1. NaScCuAgCl6 [R3]: DFT (PBEsol) average volume per atom 22.6 Å³ per atom
2. PdIn2SnBi [P3m1]: HSE06 hybrid DFT average volume per atom 26.2 Å³ per atom
3. Sr2AlAsO6 [Fm-3m], +2% uniaxial strain along [111]: PET-OMat-S (machine-learned potential) average volume per atom 11.3 Å³ per atom
4. InGa2N2As [Imm2], +1.5% (001) biaxial strain: DFT-LDA average volume per atom 15.8 Å³ per atom
5. Ag2HgSiTe4 [I-42m]: DFT (PBEsol) average volume per atom 30.6 Å³ per atom
6. TiN [P-62m]: HSE06 hybrid DFT average volume per atom 10.3 Å³ per atom; vs observed: TiN (Fm-3m): volume 9.49 Å³/atom (diffraction)
7. Bi2S2Te [C2/m], -0.75% strain applied along the [100] axis: rVV10 (remark: doubtful: it relaxed to a cell whose proportions differ from the given one's by over 8%) average volume per atom 29.7 Å³ per atom
8. ZnSiPBi [I2_12_12_1]: r2SCAN meta-GGA average volume per atom 24.1 Å³ per atom
9. NbAl intermetallic [Cmmm]: MS-B86bl average volume per atom 16.7 Å³ per atom
10. FeNiAl2 intermetallic [P4/mmm]: MACE-MPA-0 (machine-learned potential) average volume per atom 11.8 Å³ per atom
11. rubidium gold bromide Rb2AuBr [R-3m]: r2SCAN meta-GGA average volume per atom 41.9 Å³ per atom
12. sulfur mononitride [P2_1/c], at 1.5 gigapascals: r2SCAN+D3(BJ) average volume per atom 15.5 Å³ per atom
13. molybdenum aluminum gallium antimonide Mo3AlGa2Sb3 [Fmm2]: HSE06 hybrid DFT average volume per atom 16.9 Å³ per atom
14. Zr3Hf2TiGe2Si [Amm2]: rMS-RPBEl average volume per atom 19.1 Å³ per atom
15. platinum telluride PtTe [R3m]: r2SCAN+SOC average volume per atom 22.6 Å³ per atom; vs observed: PtTe (P63/mmc): volume 19.93 Å³/atom (diffraction)
16. CsCN [Pmmn]: r2SCAN meta-GGA average volume per atom 31.5 Å³ per atom
17. Mg2Cd3SeTe4 [R3m]: r2SCAN meta-GGA average volume per atom 33.2 Å³ per atom
18. lanthanum copper antimonide LaCuSb [P6_3/mmc]: r2SCAN meta-GGA average volume per atom 24.8 Å³ per atom
19. Pb3SnSe4 [R-3m]: r2SCAN meta-GGA average volume per atom 28.9 Å³ per atom
20. CsRbBr2F2 [I4mm]: DFT-LDA average volume per atom 26.5 Å³ per atom
21. CSi3 [P-6m2]: DFT (PBEsol) average volume per atom 14.5 Å³ per atom
22. Au2GeSTe2 [P3m1]: DFT (PBEsol) average volume per atom 21.6 Å³ per atom
23. In6GaAs3Sb4 [Cm]: CHGNet 0.3.0 (machine-learned potential) average volume per atom 32.2 Å³ per atom
24. Rb2TlNO4 [Imm2]: DFT (PBEsol) average volume per atom 17.3 Å³ per atom